Computed values

We ran LDA on zinc-blende CdS ([001] axis strained uniaxially by -2%) and found that its atomic volume is 24.3 A^3/atom. Experimentally, unstrained CdS (F-43m) has a volume of 24.81 Å³/atom (diffraction).
When Lu2C3N6 (space group R32) is calculated with HSE06, the E_f is -0.80 eV per atom.
When Ba4SbAs (space group Cmcm, No. 63) is calculated with PBEsol, the N(E) within ~0.4 eV of EF is 0.698 states/eV per atom, the arithmetic mean of the Voigt and Reuss shear moduli is 15.12 GPa, the Young's modulus (Voigt–Reuss–Hill average) is 38.08 GPa, the highest Gamma-point phonon wavenumber of the calculated cell is 122.3 1/cm, the mixing enthalpy with respect to I4/mmm Ba2As and I4/mmm Ba2Sb is 13.32 meV per atom and the Poisson's ratio (Hill) is 0.260.
We ran PBEsol on TaVNi6 (space group Cmmm) and found that its E_f is -0.32 eV per atom.
When Hf3InB (space group Pm-3m) is calculated with optB88-vdW, the E_f is -0.39 eV per atom.
When WCo2B4 (space group Immm) is calculated with r²SCAN, the EPC constant λ is 0.161 and the electronic mean free path at T = 300 K is 16.95 nm.
When MoV2 (space group P-3m1, No. 164) is calculated with PET-MAD-S 1.6 (machine-learned potential), the lowest zone-center optical phonon frequency (negative if imaginary) is 193.7 1/cm.
We ran r²SCAN on In3Ga3As4Bi2 (space group P3m1, No. 156) and found that its lowest zone-center optical phonon frequency (negative if imaginary) is 20.20 1/cm.
We ran BEEF-vdW on InCa3O (space group Pm-3m, No. 221) and found that its E_f is -1.43 eV per atom.
When Ba3SrS4 (space group P4/mmm, No. 123) is calculated with LMBJ (remark: doubtful), the conduction-band effective mass is 0.54 m₀.
When Pt2MnMgSr (space group I-4m2, No. 119) is calculated with r²SCAN (remark: not the ground state; without LO-TO splitting), the maximum zone-center phonon frequency (no LO-TO splitting) is 274 1/cm.
We ran PBEsol on VW3Si2C6 (space group P3m1, No. 156) (remark: without LO-TO splitting) and found that its maximum zone-center phonon frequency (no LO-TO splitting) is 769 1/cm.